First-principles data

crystal & symmetry & case & measured & method & mean atomic volume [Å³/atom] \\
\hline
cubic perovskite PbZrO$_{3}$ & - & - & PbZrO3 (Pbam): volume = 14.27 Å³/atom (100 K, diffraction) & GGA-PBE & 15 \\
cubic ScPb2TaO6 & Fm-3m & - & - & GGA-PBE & 14 \\
fcc Pd & - & - & volume = 14.71 Å³/atom (diffraction) & GGA-PBEsol & 15 \\
PbSnPBi & R3m & under 4 GPa & - & GGA-PBE & 30 \\
Ti2Ta2NbVC6 & Amm2 & -3% uniaxial strain along [001] & - & CHGNet 0.3.0 (machine-learned potential) & 11 \\
Ba$_{2}$ScNbO$_{6}$ & P4/mmm & (001) biaxial strain, ε = -1% & - & PET-OMat-S (machine-learned potential) & 14 \\
half-Heusler MnPdSb & - & - & volume = 20.16 Å³/atom (diffraction) & GGA-PBE & 20 \\
AgI & F$\bar{4}$3m & initial symmetry I$\bar{4}$m2 & volume = 34.31 Å³/atom (diffraction) & SCAN & 35 \\
C7Si5 & Cm & - & - & r²SCAN & 10 \\
CdZnO$_{2}$ & P$\bar{4}$m2 & - & - & GGA-PBE & 15 \\
chalcopyrite CdGeAs$_{2}$ & I$\bar{4}$2d & (001) biaxial strain, ε = +1.5% & - & rev-vdW-DF2 & 26 \\
cubic HfO$_{2}$ & Fm$\bar{3}$m & - & volume = 11.15 Å³/atom (diffraction) & GGA-PBE & 11 \\
FeB-type TiSi & - & -0.75% axial strain in the [001] direction & - & PET-MAD-S 1.6 (machine-learned potential) & 15 \\
SnGeC$_{14}$ & P$\bar{4}$m2 & (001) biaxial strain, ε = +1% & - & GGA-PBE & 8 \\
ScIn2GaO6 & R3 & +1% biaxial strain in the (0001) plane & - & MACE-MPA-0 (machine-learned potential) & 12 \\
InBSb$_{2}$ & P3m1 & - & - & GGA-PBEsol & 25 \\
TiFeO$_{3}$ & R3m & - & TiFeO3 (R-3): volume = 10.53 Å³/atom (diffraction) & PET-OMat-S (machine-learned potential) & 15 \\
HfZr$_{3}$C$_{4}$ & Pm$\bar{3}$m & -2% axial strain in the [111] direction & - & SevenNet-0 (machine-learned potential) & 13 \\
Li$_{2}$Se & Fm$\bar{3}$m & under 4 GPa & Li2Se (Fm-3m) at ambient pressure: volume = 18.05 Å³/atom (diffraction) & GGA-PBE & 16 \\
Tl3VSe4 & I-43m & - & - & GGA-PBEsol & 28 \\
TaSiC$_{2}$ & R3m & - & - & AM05 & 12 \\
Cd3Hg2Te5 & I-4m2 & - & - & Stillinger-Weber (force field) & 34 \\
Pt2Mo-type MoNi$_{2}$ & - & (001) biaxial strain, ε = +2% & - & GGA-PBEsol & 12 \\
SiO$_{2}$ & I4$_{1}$/amd & - & SiO2 (P3221): volume = 12.56 Å³/atom (298 K, diffraction) & LDA & 8 \\
W$_{2}$GeSi$_{3}$ & Cm & - & - & r²SCAN & 14 \\
Sn$_{3}$Si & P3m1 & - & - & PET-OMat-S (machine-learned potential) & 32 \\
Ge4SiC3 & P3m1 & - & - & GGA-PBE & 16 \\
beta-brass (ZnCu) & Pm$\bar{3}$m & - & volume = 12.77 Å³/atom (diffraction) & GGA-PBEsol & 12 \\
HfSSe & P3m1 & (0001) biaxial strain, ε = +1% & - & MACE-MPA-0+D3(BJ) (machine-learned potential) & 23 \\
hcp Zr & - & - & volume = 23.28 Å³/atom (diffraction) & PET-OMAD-S (machine-learned potential) & 22 \\
wurtzite CdTe & - & - & CdTe (F-43m): volume = 34.01 Å³/atom (diffraction) & bond-order (force field) & 34 \\
MnFeF4 & Cmmm & - & - & GGA-PBEsol & 12 \\